Simulation summary

monoclinic Ga5AlAs6 (space group Cm), -0.5% biaxial strain in the (001) plane | GFN1-xTB (tight binding) | volume 23.5 Å3/atom
monoclinic HfTa2C3 (space group C2/m), +3% uniaxial strain along [010] | GGA-PBE | volume 11.8 Å3/atom
MgSnS2 (space group P4/nmm), at 2 GPa | rVV10 | volume 24.3 Å3/atom
PbCdTe2 (space group P3m1) | DFT-LDA | volume 37.7 Å3/atom
tetragonal RuCuAl4 (space group P4/nmm), -1% biaxial strain in the (001) plane | PW91 | volume 16.5 Å3/atom
cubic Cu2O (space group Pn-3m) | r²SCAN | volume 12.9 Å3/atom [lab value: volume = 12.96 Å³/atom (diffraction)]
trigonal Ga6P5As (space group P3m1) | GFN1-xTB (tight binding) | volume 22.7 Å3/atom
orthorhombic Ga3AlP2As2 (space group Amm2) | GGA-PBE | volume 22.2 Å3/atom
monoclinic Ba3SrO2I4 (space group Cm), -2.4% uniaxial strain along [010] | GGA-PBE | volume 36.5 Å3/atom
epsilon-FeSi (space group P213), -2% uniaxial strain along [001] | SevenNet-0 (machine-learned potential) | volume 11.0 Å3/atom
NaLiTa2S6 (space group R3) | MACE-MPA-0 (machine-learned potential) | volume 21.0 Å3/atom
Pb8SeTe7 (space group C2/m), +0.8% uniaxial strain along [010] | GFN1-xTB (tight binding) | volume 29.6 Å3/atom
Ba2LaTaO6 (space group R-3), +2% biaxial strain in the (0001) plane | PET-OMat-S (machine-learned potential) | volume 17.0 Å3/atom
TiCrAlC (space group P63mc) | GGA-PBE | volume 12.4 Å3/atom
WPtS2Te2 (space group P-6m2) | PBE+D3(BJ) | volume 21.0 Å3/atom
monoclinic MnPbSnO5 (space group C2/m) | PBE+U | volume 15.6 Å3/atom
Cs2GeSnI6 (space group P4/m) | PET-OMat-S (machine-learned potential) | volume 46.1 Å3/atom
rhombohedral ordered Mg0.5Zn0.5O (space group R3m), at 4 GPa | DFT-LDA | volume 11.3 Å3/atom
tetragonal ordered Ga0.4Al0.6As (space group I-4m2), -1.6% biaxial strain in the (001) plane | revPBE+D3(BJ) | volume 22.0 Å3/atom
N-phase NaNbO3 | MACE-MPA-0 (machine-learned potential) | volume 12.6 Å3/atom [lab value: volume = 11.93 Å³/atom (84 K, diffraction)]
CoAuCu2Zn4 (space group Pmmm) | GGA-PBE | volume 13.6 Å3/atom
Pt3Cu3SnSb (space group Pmm2) | SevenNet-l3i5 (machine-learned potential) | volume 15.9 Å3/atom
orthorhombic CsRbPdBr5Cl (space group Imm2) | r²SCAN | volume 32.7 Å3/atom
orthorhombic Pb3SSe2 (space group Immm) | GGA-PBEsol | volume 27.5 Å3/atom
Tb2Cr17B2 (space group C2/m) | GGA-PBE | volume 13.1 Å3/atom
A15 V3Sn | GGA-PBE | volume 15.3 Å3/atom [lab value: volume = 15.39 Å³/atom (diffraction)]
ZnGeN2 (space group P3m1) | revPBE+D3(BJ) | volume 11.6 Å3/atom [lab value: ZnGeN2 (Pna21): volume = 11.40 Å³/atom (diffraction)]
hexagonal Rb5CuSe3 (space group P-62m) | GGA-PBE | volume 41.4 Å3/atom
trigonal MoSTe (space group P-3m1) | PBE+D3(BJ) | volume 20.6 Å3/atom
monoclinic InGaPAs (space group Cm) | r²SCAN | volume 24.1 Å3/atom
cubic SiTi (space group Fm-3m) | GGA-PBE | volume 16.5 Å3/atom
monoclinic Pb2Zn2STe3 (space group Pm) | PET-OMAD-S (machine-learned potential) | volume 29.1 Å3/atom